Computed values

| Crystal | Space group | Case | observed | Method | Remark | Result |
|---|---|---|---|---|---|---|
| BaAg2SiSe2Te2 | Fmm2 | +3% uniaxial strain along [001], other dimensions held | - | PBEsol0 | - | computed energy gap 1.93 eV |
| BaCaPb | P4/nmm, no. 129 | - | - | GW (G0W0 from r²SCAN) | - | computed Eg (direct) 0.915 eV |
| LaNi | Cmcm, no. 63 | +2% biaxial strain in the (001) plane, other dimensions held | unstrained LaNi (Cmcm): band gap = 0 eV (a metal, no gap) | DFT-HSE06 | - | computed energy gap 0.00 eV |
| Mn3Sn | Pm-3n, no. 223 | - | - | DFT (LDA) | not the ground state | magnetic moment 2.69 μB per atom |
| Cs2SnF4I2 | I4/mmm, no. 139 | - | - | PET-MAD-S 1.6+D3(BJ) (machine-learned potential) | without LO-TO splitting | highest phonon wavenumber at q = 0 (without LO–TO splitting) 507 cm⁻¹ |
| Cd3AlGa2Bi3Te3 | Cc, no. 9 | - | - | DFT-r2SCAN | - | total energy minus that of the Cm configuration in which 67% of pairs are unlike -0.274 meV atom⁻¹ |
| Ni9ZnGa2 | P4/mmm | - | - | MS1 | doubtful: it includes the strain energy of another functional's geometry | E_form -0.25 eV atom⁻¹ |
| Pt3Co4Ni | Pm | - | - | SOGGA | - | mean density of states in a window of roughly ±0.2 eV centred on EF 1.068 states/eV per atom; DOS spin polarization near EF -65.20 %; largest local magnetic moment (spin contribution) 1.854 μB |
| Rh3MnAs4 | Pm | - | - | r²SCAN+SOC | - | magnetic moment 0.40 μB per atom |
| RhPb2 | Fm-3m | - | RhPb2 (I4/mcm): volume = 21.64 Å³/atom (diffraction) | DFT (LDA) | - | V/N 23.4 A^3/atom |
| Cs2Au2HfSe4 | C222, no. 21 | - | - | DFT-PBEsol | doubtful | average high-frequency dielectric constant 6.579; directionally averaged long-wavelength refractive index 2.565 |
| Cs2AgGeBr5Cl | I4mm | - | - | DFT-HSE06 | - | E_form -1.19 eV atom⁻¹ |
| SiPb | I-4m2 | - | - | SCAN | - | E_form 0.62 eV atom⁻¹ |
| Mn3FeCo2Ni6 | Pmm2, no. 25 | - | - | DFT-PBEsol | - | magnetic moment 1.31 μB per atom |
| Rb2MgHgF6 | Fm-3m, no. 225 | - | - | GW (G0W0 from HSE06) | - | computed Eg (direct) 7.216 eV |
| CrFe2Ni5 | I4/mmm | -2% biaxial strain in the (001) plane | - | DFT-PBEsol | doubtful | mean density of states in a window of roughly ±0.2 eV centred on EF 0.899 states/eV per atom; DOS spin polarization near EF -63.76 %; largest local magnetic moment (spin contribution) 2.465 μB; strain energy Es 8.383 meV atom⁻¹; direction-averaged in-plane stress σip (positive for tension) -6.467 GPa |
| ZrMoSe2Te2 | P-3m1, no. 164 | - | - | DFT-HSE06 | - | mean density of states in a window of roughly ±0.4 eV centred on EF 0.280 states/eV per atom |
| barium iron tantalate | P4/mmm, no. 123 | P4/mmm order with 67% unlike pairs | - | DFT-r2SCAN | not the ground state | E_form -2.93 eV atom⁻¹ |
| MnFeCoNi5 | Amm2, no. 38 | - | - | DFT-HSE06 | - | computed energy gap 0.00 eV |
| KAgC2N2 | R-3m, no. 166 | -1% uniaxial strain along [1-100] | - | DFT-r2SCAN | doubtful | effective mass of electrons 0.79 m_0 |
| MnCoPd2Ni2 | P2/m | - | - | PET-OMat-S (machine-learned potential) | - | E_form -0.01 eV atom⁻¹ |
| CdAt2 | R-3m, no. 166 | - | - | r²SCAN+rVV10 | - | effective mass of electrons 0.14 m_0 |
| BSeS | P-1 | - | - | DFT (LDA) | - | incompressibility 19 GPa |
| MoNb2Si3Ge3 | C2, no. 5 | - | - | SevenNet-l3i5 (machine-learned potential) | - | V/N 15.3 A^3/atom |
| Ge2S3Te | - | 2D sheet, +1.6% biaxial strain in its plane | - | r²SCAN+rVV10 | - | mean density of states in a window of roughly ±0.2 eV centred on EF 0.202 states/eV per atom |
| KBiSSe | R3m, no. 160 | R3m order with 33% unlike pairs | - | DFT-HSE06 | - | computed energy gap 1.95 eV |
| Ga7AlN4P4 | P3m1, no. 156 | - | - | DFT-r2SCAN | - | E_form -0.35 eV atom⁻¹ |
| full-Heusler TiRu2Si | - | +0.5% uniaxial strain along [110] | - | DFT-r2SCAN | - | theoretical density 8.678 g/cm3; avg. NN distance rNN 2.579 Å; shortest bond length from Ru to its first coordination sphere 2.579 Å; longest Ru bond length in the first coordination shell 2.592 Å; average strain perpendicular to the loading direction -0.136 % |
| PdV2S6 | C2/m, no. 12 | - | - | r²SCAN+D3(BJ) | - | V/N 17.3 A^3/atom |
| Pt2Pd8MgInGe2 | I4/mmm, no. 139 | +2.4% biaxial strain in the (001) plane | - | DFT-PBEsol | - | V/N 15.9 A^3/atom |
| CeBiTe | P4/nmm, no. 129 | - | - | r²SCAN+SOC | doubtful: the cells may be in different spin or electronic states, so their differences needn't come from the stated change | magnetic moment 0.28 μB per atom |
| Nb5Ru | P4/mmm | - | - | DFT-HSE06 | - | computed energy gap 0.00 eV |